Calculated properties

Compound	Space group	Functional	Result	experiment
delta-molybdenum mononitride	P6_3mc	r2SCAN	V/N 10.0 Å³ per atom	volume 10.01 Å³/atom (diffraction)
FeGeTe3	Pmn2_1	r²SCAN+rVV10	formation energy -0.06 eV atom⁻¹	-